The initial uptake of tricarbonyl(1,3-cyclohexadiene)ruthenium after the inhibitor acetic acid (100 Pa; a full layer wherever it stays) on bare Ru(0001) versus amorphous SiO2 with 4.1 OH per nm² (precursor at 10 Pa) was studied in transition-state theory on r²SCAN+rVV10 (no better than guessing on published processes) (remark: this method missed its lab check on sticking probabilities; first steps on ideal surfaces, not a film's selectivity; one patch of a glass that a learned potential made; the slab has a lower form; this approach missed its lab check on selectivity; uptake on Ru(0001) is rough), where its log10 uptake rate on Ru(0001) minus log10 uptake rate on SiO2 at 150 °C equals -13.7 and its log10 uptake rate on Ru(0001) minus log10 uptake rate on SiO2 at 250 °C equals -11.8. Within r2SCAN, Si on Ga's site next to a vacancy of N in wurtzite GaN (P63mc) (net spin 0 μB at charge +2 and 1 μB at charge +1) (remark: the pair isn't bound at some charges; this method missed its lab check) is found to have a (+1/+2) double donor level above the valence band of 1.68 eV and a (+1/+2) double donor level below the conduction band of 0.68 eV. Within HSE06, a Si dangling bond (backed by two Ge and one O) with added Cl near the interface of HfO2/SiO2 on Si0.75Ge0.25(001) strained to Si (0.4 Å into the Si0.75Ge0.25 from interface 4, the lower (001) face of Si0.75Ge0.25 against SiO2) (remark: one site in one model; shallow levels aren't counted; a lower structure may be missing) is found to have a q (E_VBM ≤ EF ≤ E_CBM, Si0.75Ge0.25) of 0.00 e. Within ωB97M-V//ωB97X-D3(BJ), the ZrFCl2⁻ + Cl dissociation channel of isolated ZrFCl3⁻ (remark: not checked against measurements; a ground state's spin is unsure) is found to have a D(0 K) of 5.06 eV. Within r²SCAN+rVV10, the reaction Mo(CO)6 → MoC6O6(NH2)* (in which the surface's Si-N bond parts, with what it took from the surface in brackets) at a full inhibitor layer of acetylacetone (enol) (bound by Hacac + NH2* → C5H7O2* + NH3; 3.4 per nm²), less one molecule per cell, on amorphous Si3N4, surface groups: 4.3 NH2/nm² + 4.3 NH/nm² (1.16 nm² cell) (remark: an unconfirmed saddle; one patch of a glass that a learned potential made; the slab has a lower form) is found to have a reacting O-Si distance at the transition state of 1.76 angstrom, a reacting C-N distance at the transition state of 1.32 angstrom and a reacting Si-N distance at the transition state of 2.34 angstrom. Within PBE0-D3(BJ)//ωB97X-D3(BJ), dissociative ionization of gaseous SiClBrI into SiClI + Br⁺ + 2 e⁻ by electron impact (remark: not checked against measurements) is found to have a thermochemical threshold at 0 K of 14.15 eV. a vacancy of Mo beside an adatom of H in free-standing monolayer 2H-MoTe2 was studied in rev-vdW-DF2 (remark: the same atoms are lower as another defect; not checked against measurements), where its binding energy Eb (neutral pair from neutral constituents, energy released on pairing) equals 1.56 eV. Within scalar-relativistic LDA, an isolated Nb⁰–Hf⁰ atom pair (lowest electronic state found, head-on collision, by centre-of-mass energy) (remark: not checked against measurements; lacks spin-orbit coupling, which matters here) is found to have an internuclear separation at closest approach for E = 1 eV of 1.690 angstrom, an internuclear separation at closest approach for E = 3 eV of 1.645 angstrom, an internuclear separation at closest approach for E = 10 eV of 1.534 angstrom, an internuclear separation at closest approach for E = 30 eV of 1.372 angstrom and an internuclear separation at closest approach for E = 100 eV of 1.146 angstrom. Tetrakis(dimethylamido)hafnium adsorbed on a full inhibitor layer of 1,3-dimethylimidazol-2-ylidene (bound by IMe → C5H7N2* + ½ H2; 3.4 per nm²) on bare Cu(111) (1.48 nm² cell) was studied in transition-state theory on optB88-vdW//r²SCAN+rVV10 (remark: not checked against measurements; with estimated vibrations), where its Arrhenius Ea for molecular desorption at 250 °C equals 0.82 eV, its log10 of the rate coefficient for molecular desorption in s⁻¹ at 150 °C equals 9.3, its log10 of the rate coefficient for molecular desorption in s⁻¹ at 250 °C equals 11.2 and its log10 of the rate coefficient for molecular desorption in s⁻¹ at 350 °C equals 12.4. Within PBE0-D3(BJ)//ωB97X-D3(BJ), the gas-phase dissociative electron attachment e⁻ + Hf(EtCp)(NMe2)3 → Hf(NMe2)3⁻ + EtCp (remark: not checked against measurements) is found to have a thermochemical threshold at 0 K of 4.08 eV. In experiments on CaIr2B2 (Fddd), a = 5.877, b = 9.257, c = 10.727 Å (diffraction, on the paper's own axes). Within r2SCAN, CaIr2B2 (Fddd) (axes a < b < c) is found to have a unit-cell parameter a of 5.954 angstrom, a lattice constant b of 9.242 angstrom and a length of lattice vector c of 10.647 angstrom. Within HISS, a Si vacancy with added 2 H near the interface of Si3N4 on Si(001) (3.8 Å into the Si from interface 1) (remark: one site in one model; the defect moves or rebonds away from this site; includes a wider rearrangement of the stack; not checked against measurements) is found to have a passivation energy gain relative to 2 free H atoms (positive = bound), for charge 0 both with and without the added atoms of 5.78 eV, a passivation energy gain relative to 2 free H atoms (positive = bound), for charge -2 both with and without the added atoms of 5.31 eV, a binding energy (positive if bound) relative to 2 free H atoms (Fermi level at mid-gap of Si) of 5.78 eV and a binding energy (positive if bound) relative to 2 free H atoms (Fermi level at the CBM of Si) of 5.50 eV. HfO2 (P21/c) (baddeleyite structure, axes a < b < c, β = 100°, in shear on (101) along [010], other stresses relaxed) was studied in r2SCAN, where its Hf-O bond length (most elongated bond of this type) under a shear strain of 15.8% equals 2.601 angstrom, its Hf-O bond length (most elongated bond of this type) under a shear strain of 16.5% equals 2.643 angstrom and its Hf-O bond length (most elongated bond of this type) under a shear strain of 17.5% equals 2.713 angstrom. an isolated He⁰–Rh⁰ atom pair (lowest electronic state found, spin-unrestricted) was studied in scalar-relativistic r²SCAN, where its ⟨S**2⟩ at r = 0.3 Å equals 0.75, its ⟨S**2⟩ at r = 0.35 Å equals 0.75, its ⟨S**2⟩ at r = 0.4 Å equals 0.75, its ⟨S**2⟩ at r = 0.45 Å equals 0.75, its ⟨S**2⟩ at r = 0.5 Å equals 0.75 and its ⟨S**2⟩ at r = 0.6 Å equals 0.75. A Zn atom (bonded to 4 O; 3.88 Å from the defect) at interstitial H (charge -1; as H on metal; nearest metals Zn at 1.6 Å, Zn at 1.7 Å, In at 2.3 Å, Ga at 3.3 Å and Zn at 3.5 Å) in low-density non-crystalline InGaZnO4 (mass density 5.53 g/cm³) was studied in LAK on r²SCAN geometries (remark: such values missed their lab check; a learned potential made the glass; usually not the lowest form at this charge; the sign means little, as η is near 1), where its electric quadrupole interaction constant C_Q(⁶⁷Zn) equals 18.4 MHz. A C atom (bonded to 3 H and Al; one of 2 alike) of intact adsorbed AlMe3 on uncovered (111) face of CoSi2 with a terminal silicon–cobalt–silicon trilayer (coverage 0.91 per nm²) was studied in r²SCAN+rVV10 (remark: at best metastable, as a reacted form is lower), where its distance from C to its nearest bonded H neighbour equals 1.09 angstrom, its longest C–H bond equals 1.10 angstrom, its bond distance R(C–Al) equals 1.96 angstrom and its z − z(top heavy atom of the adsorbate-free surface) equals 3.2 angstrom. Within r2SCAN, a Ga atom (bonded to 4 O; 3.18 Å from the defect) at an O vacancy (charge 0; the missing O was bonded to 1 In, 2 Ga and 1 Zn; nearest metals Ga at 1.6 Å, Ga at 1.7 Å, Zn at 1.8 Å, In at 2.8 Å and Ga at 3.2 Å) in amorphous In-Ga-Zn oxide (In:Ga:Zn = 1:3:6) (remark: such values missed their lab check; a learned potential made the glass) is found to have a nuclear quadrupole coupling constant C_Q of ⁷¹Ga of 9.4 MHz and a ηQ of 0.41. Within RPBE//rev-vdW-DF2, NH2_ads → NH_ads + H_ads on silicon-terminated Mo3Si(110) is found to have a forward barrier Ea,fwd, referenced to the adsorbed reactant of 1.56 eV. CH3CH(CH2)NC(CH3)NCH(CH3)CH3 on the Al/Co-terminated (110) surface of CoAl was studied in rev-vdW-DF2 (remark: this method missed its lab check), where its ΔEf (vs. CH4(g), NH3(g), H2(g)) equals 5.14 eV. Within transition-state theory on rev-vdW-DF2//r²SCAN+rVV10 (no better than guessing on published processes), the initial uptake of RuO4 after the inhibitor 2,2,6,6-tetramethyl-3,5-heptanedione (enol) (100 Pa; a full layer wherever it stays) on bare Cu(111) versus methylated amorphous SiO2 (a model of SiOCH), with 2.8 Si-CH3 and 1.4 OH per nm² (precursor at 10 Pa) (remark: this method missed its lab check on sticking probabilities; first steps on ideal surfaces, not a film's selectivity; one patch of a glass that a learned potential made; the slab may have a lower form; this approach missed its lab check on selectivity; uptake on Cu(111) may be too high; uptake on SiOCH may be too low) is found to have a log10 uptake rate on Cu(111) minus log10 uptake rate on SiOCH at 150 °C of 13.8, a log10 uptake rate on Cu(111) minus log10 uptake rate on SiOCH at 250 °C of 11.9 and a log10 uptake rate on Cu(111) minus log10 uptake rate on SiOCH at 350 °C of 10.6. Within DD-PBE0, hydrogen interstitial defect in a-In-Ga-O, In/Ga = 1/2 (180-atom sample no. 3) (remark: a learned potential made the glass; not checked against measurements) is found to have a thermodynamic transition level (+1/-1) below EC (most favorable site per charge state, only hydride configurations at q = -1) of -0.29 eV and a trap depth below EC of the (+1/-1) level, with the energetically preferred site taken for each charge of -0.15 eV. Within r²SCAN-D4/SMD//B3LYP-D4 with no outer waters and a literature proton hydration energy, the reaction [Cr(NH3)4(H2O)2]³⁺ ⇌ [Cr(NH3)4(OH)(H2O)]²⁺ + H⁺ in aqueous solution (remark: the same calculation in ωB97M-V/SMD missed its lab check; the method's mean absolute error on like measurements is 4.0 log units) is found to have an acidity constant pK_a at 25 °C of 0.0. Ga-doped layered hexagonal AlN (33.3% of cation sites, layers held flat) (stress-free, one quasi-random Al32Ga16N48 cell) was studied in r²SCAN+rVV10 (remark: not checked against measurements), where its total energy relative to the wurtzite structure equals 347.7 meV per formula unit. solid Ta(C9H20N3)(NMe2)4 (C9H20N3 has SMILES CCN=C([N-]C(C)(C)C)N(C)C) (molecular crystal, space group P21/c, 4 formula units per primitive cell) was studied in rev-vdW-DF2 (remark: this method missed its lab check on differences between like compounds; this functional's sublimation energies depend on the pseudopotentials), where its energy of sublimation in the static-lattice approximation equals 126.0 kJ/mol, its ΔH_sub(298 K) equals 123.3 kJ/mol, its crystal dissociation energy into unrelaxed monomers equals 129.6 kJ/mol and its monomer relaxation energy E(optimized) − E(crystal geometry) equals -3.6 kJ/mol. the reaction Ta((CH3)3CN)(N(CH3)2)2* → Ta(N(CH3)2)2* + (CH3)3CN* on N-terminated ε-TaN(10-11) was studied in rev-vdW-DF2 (remark: the saddle has no imaginary mode on a rigid slab), where its transition-state Ta–N bond length for the bond being broken equals 3.40 angstrom, its net adsorbate charge at the transition state from Bader analysis equals -0.37 e and its ZPE correction to the forward barrier equals -0.01 eV. Within r²SCAN+rVV10, HfO2 (polar orthorhombic Pca2₁) doped with Ca on 6.25% of the cation sublattice and charge-balanced by vacancies on 3.12% of O sites (stress-free, one quasi-random Hf30Ca2O62 cell, single domain, axis 1 the long one and 3 along the polarization as counted from fluorite) (remark: not checked against measurements) is found to have a stiffness matrix element C44 of 89 GPa, a stiffness matrix element C55 of 82 GPa and a stiffness matrix element C66 of 116 GPa. the (11-22)[1-100] symmetric tilt grain boundary in hcp Ru was studied in r2SCAN, where its maximum interstitial hole radius (hole center to nearest nucleus) equals 2.03 angstrom. One NO molecule in organosilicate glass (SiCOH) with CH2 as a quarter of its bridges (modelled as Si32C16O48H32) (at one cell's bottleneck, in a ring of 10 Si, 3 C and 7 O atoms, centred 1.62 Å from the nearest atom of the undisturbed glass, closest contact O to H 2.10 Å) was studied in r²SCAN+rVV10 (remark: not checked against measurements; the glass is a bond-switching model; the search can miss sites where the gas takes an electron or reacts), where its energy barrier for permeation from the gas phase to the highest saddle point on the most favourable path through the glass equals 0.56 eV, its percolation barrier for diffusion through the glass, measured from the deepest site equals 0.91 eV and its change in the permeation barrier due to zero-point motion equals 0.05 eV. The reaction O-H* + Ru(EtCp)(dmpd) → O-Ru(EtCp)* + Hdmpd (Ru(EtCp)(dmpd) = (2,4-dimethylpentadienyl)(ethylcyclopentadienyl)ruthenium) at a full inhibitor layer of (dimethylamino)trimethylsilane (bound by SiMe3(NMe2) + H* → SiC3H9* + C2H7N; 0.7 per nm²) on SiOCH, modeled as methylated amorphous SiO2 with 2.8 Si-CH3 and 1.4 OH per nm² (1.45 nm² cell, gas at 10 Pa) was studied in transition-state theory on rev-vdW-DF2//r²SCAN+rVV10 (remark: not checked against measurements; one patch of a glass that a learned potential made; the slab may have a lower form; with estimated vibrations), where its Ea for desorption of the gaseous product (Arrhenius, 250 °C) equals 1.52 eV and its log10 of the desorption rate constant of the gaseous product in s⁻¹ at 250 °C equals 5.1. the loss of one H atom from adsorbed SiHF3 to the Ir(111) surface, leaving SiF3* and H* was studied in r²SCAN+rVV10//rev-vdW-DF2 (remark: not checked against measurements), where its ΔE of reaction with adsorbates at infinite separation equals -1.77 eV. Within HSE06 ΔSCF, an O atom (bonded to 2 Si at 1.59 to 1.67 Å with an angle of 144°; 1.6 Å from the defect's centre; 0.2 Å into the Si from the interface) at a Si dangling bond (backed by two Si and one O) (charge +1; 1.1 Å into the Si from the interface) in a stack of HfO2/Si(001) (remark: atoms' shifts narrowly missed their lab check; one small model of the interface; includes this model's interface dipole) is found to have a ΔEB(O 1s) referenced to the average line position inside the a-HfO2 layer without the defect of 1.36 eV. Within r²SCAN-D4//ωB97X-D3(BJ), the gas-phase ion-pair formation e⁻ + In(O)Me → InMe⁺ + O⁻ + e⁻ (remark: not checked against measurements) is found to have a thermochemical threshold at 0 K of 9.38 eV.